DFT results

ordered In0.25Ga0.75S in P3m1, As substituting for S (site 2 of 4), 1/16 substitution
functional: PBE+D3(BJ)
remark: doubtful
total spin magnetic moment of the cell: 0.372 μ_B
maximum atom-resolved spin moment: 0.088 μ_B

YSc2In2N5 in R3m
functional: HSEsol
theoretical largest E_g near the Fermi energy: 2.207 eV
theoretical HOMO-LUMO gap: 2.207 eV

As2Se3 in P2_1/c, nanosheet, layer count 2
functional: PBE+D4
conduction band minimum below the vacuum level: 3.98 eV

(110)-oriented ordered Sn0.5Ge0.5Te surface in P4/mmm, 15.3 Å thick
functional: GGA-PBEsol
remark: doubtful
workfunction: 4.04 eV

(010)-oriented MnP-type ZrTe surface, 3.7 Å thick
functional: GGA-PBEsol
electronic density of states near the Fermi level (within about 0.2 eV): 1.097 states/eV per atom

InGaAlAs3 in P3m1, (11-20) surface, 4.1 Å film
functional: GGA-PBE
conduction band minimum below the vacuum level: 3.62 eV

Ge4BiSb3Te10 in Pm
functional: revPBE
remark: doubtful: it includes the strain energy of another functional's geometry
E_f: -0.09 eV atom⁻¹

Sr2ZrSnO6 in I4/m
functional: SCAN
remark: doubtful
harmonic average of the effective mass of holes over crystal directions: 2.267 m0

Sn4Si4C5Ge3 in Pm
functional: r²SCAN
average distance between Sn and its 2 nearest neighbours: 2.209 angstrom

(001)-oriented C54-TiSi2 surface, 4.3 Å thick
functional: WC
electronic density of states near the Fermi level (within about 0.2 eV): 0.783 states/eV per atom

(111)-oriented Cs2SnI6 double perovskite surface, 7.0 Å thick
functional: LDA
conduction band minimum below the vacuum level: 5.56 eV

ordered Hf0.75Ti0.25N in Pm-3m, Nb substituting for Ti, 1/4 substitution
functional: MACE-MPA-0 (machine-learned potential)
ΔE_sub: 1.46 eV

(100)-oriented ordered In0.4Al0.6P surface in Imm2, 6.0 Å thick
functional: HSE
theoretical VBM–CBM gap: 1.24 eV

ordered NbAs0.5P0.5 in Pc
functional: PET-OMat-S+D3(BJ) (machine-learned potential)
mean atomic volume: 16.4 Å^3/atom

ordered Hf0.5Zr0.5S3 in Pm, nanosheet, 1 ML
functional: PBE+D3(BJ)
average distance from each atom to its closest neighbor: 2.344 angstrom
vertical height h between the lowest and highest atoms: 5.891 angstrom
a-axis lattice constant: 3.593 angstrom
lattice parameter b: 5.076 angstrom

ordered IrSi0.25Ge0.75 in R3, Sb substituting for Si, 1/4 substitution
functional: r²SCAN
remark: doubtful: the average over energy may be far from the value at the Fermi level itself, and can even change the other way
electronic density of states near the Fermi level (within about 0.4 eV): 0.212 states/eV per atom

WC-type TaN
functional: RPBE
mean atomic volume: 11.0 Å^3/atom
experiment: volume 10.78 Å³/atom (diffraction)

Ba2SrTi3O9 in P4mm, Cl substituting for O (site 6 of 6), with 11.1% chlorine
functional: r²SCAN
remark: doubtful
total spin magnetic moment of the cell: 0.944 μ_B
maximum atom-resolved spin moment: 0.350 μ_B

Sn2TiSiO8 in Immm
functional: MS2
conduction-band effective mass: 1.10 m0

ordered Si1.5Sn0.5C in P321
functional: SevenNet-l3i5 (machine-learned potential)
VRH shear modulus G: 51.72 GPa
polycrystalline Young's modulus (Hill): 134.9 GPa
Γ-point frequency of the computational cell's topmost phonon branch: 992.6 cm^-1
mixing energy relative to SiSn and SiC in the P-6m2 structure: 217.0 meV atom⁻¹
isotropic Poisson ratio (VRH): 0.304
longitudinal sound velocity v_l (polycrystalline): 6.603 km s⁻¹

(110)-oriented Ta2O5 surface in Cmmm, 3.7 Å thick
functional: GGA-PBE
conduction band minimum below the vacuum level: 3.92 eV
experiment: Ta2O5 (phase not stated): electron affinity 3.3 eV

(11-20)-oriented CSi7 surface in R3m, 5.5 Å thick
functional: GGA-PBEsol
workfunction: 5.01 eV

Si2GeN4 in P21/m
functional: PET-OMAD-S (machine-learned potential)
E_f: -0.90 eV atom⁻¹

(100)-oriented FeCoB2 surface in I-4m2, 4.4 Å thick
functional: GGA-PBEsol
workfunction: 5.04 eV

HfSn3S5Se2Te in P1
functional: GGA-PBE
E_f: -0.55 eV atom⁻¹

(11-20)-oriented SnGe5 surface in P3m1, 6.3 Å thick hydrogen-passivated film
functional: PBE+D3
ionization potential (IP): 4.73 eV

ordered Mg0.5Zn0.5O in P3m1
functional: GGA-PBE
theoretical largest E_g near the Fermi energy: 1.721 eV
theoretical HOMO-LUMO gap: 1.721 eV
experiment: Mg0.5Zn0.5O (alloy): band gap 4.5 eV (film, metastable solid solution)

zinc-blende AlP in F-43m
functional: PBE+D3(BJ)
remark: doubtful: it includes the strain energy of another functional's geometry
E_f: -0.58 eV atom⁻¹
experiment: formation enthalpy -164.4 kJ/mol, or -0.8519 eV/atom (cubic, 298 K)

HfCoNiSi2 in I-4m2, (100) surface, 5.6 Å film
functional: LDA
remark: doubtful: it includes the strain energy of another functional's geometry
γ_surf: 2.91 J/m²

(110)-oriented RuRhAl2 surface in P4/mmm, 4.2 Å thick
functional: SevenNet-0 (machine-learned potential)
γ_surf: 2.02 J/m²

AuTeI in P2_1/c
functional: HSE06@PBE
theoretical VBM–CBM gap: 1.59 eV
experiment: optical gap 0.9 eV (approximate value, spectral reflectance)

ordered Zr0.5Ti0.5Se2 in P2/m, nanosheet, layer count 2
functional: PBE+D3(BJ)
remark: doubtful
electronic density of states near the Fermi level (within about 0.2 eV): 0.169 states/eV per atom